Calculated properties

## In3Al2P5 (I-4m2, #119)
DFT-PBEsol results
theoretical smallest direct gap: 1.208 eV
experiment: In3Al2P5 (alloy, P63mc): band gap 2.23 eV (nanostructure, 300 K, photoluminescence)

## GeS2 (P3121, #152)
hybrid DFT (HSE06) results
theoretical smallest direct gap: 3.080 eV

## Sr3Lu4O9 (R3, #146)
mBJ results
theoretical smallest direct gap: 5.427 eV

## Al3NP2 (P63mc), at 5 GPa
DFT-PBEsol results
remark: doubtful: the gap is so narrow that the bands may be crossed or inverted
theoretical smallest direct gap: 0.058 eV

## RaAlInTe4 (I222, #23), ε = +2.4% along [100], all other strain components zero
HSEsol results
theoretical smallest direct gap: 2.179 eV

## La3BiSe3 (C2/m, #12)
HISS results
theoretical smallest direct gap: 1.661 eV
hole mass (harmonic mean over directions): 0.338 m_e

## LaAlSeS (Pm)
hybrid DFT (HSE06) results
theoretical smallest direct gap: 1.373 eV

## K3SbSe3 (R3m, #160)
HISS results
theoretical smallest direct gap: 3.187 eV

## Na2CdSTe (P3m1), +2.25% shear strain between [1-100] and [0001]
DD-r²SCANH results
theoretical smallest direct gap: 2.811 eV

## CdPb2S3 (Immm, #71)
evGW0@r²SCAN results
theoretical smallest direct gap: 1.835 eV

## RbScO2 (P63/mmc, #194), at a pressure of 3 GPa
evGW0@PBEsol results
theoretical smallest direct gap: 6.336 eV

## SrLaNaSSe2 (Cmcm, #63), in the unit cell of SrLaAgSSe2
vdW-DF-C09 results
theoretical smallest direct gap: 2.018 eV

## NaK3ZrSe4 (P-43m, #215), in the unit cell of NaAg3ZrSe4
hybrid DFT (HSE06) results
theoretical smallest direct gap: 2.523 eV

## Na3TaSe4 (I-42m, #121)
DFT-PBEsol results
theoretical smallest direct gap: 2.496 eV

## rhombohedral Al4C3 (R-3m, #166), biaxially strained by +1.5% in the (11-20) plane
r²SCAN+rVV10 results
theoretical smallest direct gap: 2.276 eV

## InTaO4 (C2/m)
RS-DDH results
theoretical smallest direct gap: 6.522 eV

## RbSbTe2 (R3m, #160)
HSE03 results
theoretical smallest direct gap: 1.525 eV

## GeSi3 (Pmma, #51), ε_[100] = +1%, uniaxial
GFN1-xTB (tight binding) results
theoretical smallest direct gap: 0.323 eV

## Cd4SeTe3 (Amm2)
AM05 results
theoretical smallest direct gap: 0.360 eV

## Mg2HfZrN4 (P2/m), +3.6% biaxial strain in the (010) plane
DSH results
theoretical smallest direct gap: 2.144 eV

## HgZnTe2 (P-4m2), +3% biaxial strain in the (001) plane
evGW@r²SCAN results
theoretical smallest direct gap: 0.930 eV

## PtSSe (R-3m, #166), sheared by +5.4% between the [1-100] and [0001] axes
sX-LDA results
remark: doubtful: the gap is so narrow that the bands may be crossed or inverted
theoretical smallest direct gap: 0.882 eV

## GeC (P42/mnm, #136)
DD-r²SCANH results
theoretical smallest direct gap: 3.437 eV

## InGa4P5 (Imm2, #44), in the unit cell of InGa4As5
DFT (r2SCAN) results
theoretical smallest direct gap: 1.038 eV

## Na2ScO6Cl (R-3, #148)
GW (G₀W₀@HSE06) results
theoretical smallest direct gap: 4.418 eV

## BaMg2As2 (I4/mmm, #139), in the unit cell of BaMg2P2
TASK results
theoretical smallest direct gap: 2.129 eV

## Sc2PbSnO6 (R-3, #148)
GW (G₀W₀@PBEsol) results
theoretical smallest direct gap: 4.699 eV

## KScIn2I5Cl (P1, #1)
DFT (LDA) results
theoretical smallest direct gap: 1.985 eV

## SnZrSiGeO7 (P1, #1)
hybrid DFT (HSE06) results
theoretical smallest direct gap: 4.187 eV

## InGa2Sb3 (I-4m2, #119), at a pressure of 1 GPa
r²SCANh results
theoretical smallest direct gap: 0.665 eV

## HgZnSeTe (R3m, #160)
r²SCAN+rVV10 results
remark: doubtful: the gap is so narrow that the bands may be crossed or inverted
theoretical smallest direct gap: 0.141 eV

## Al4As3Bi (P-43m, #215)
evGW@r²SCAN results
theoretical smallest direct gap: 1.277 eV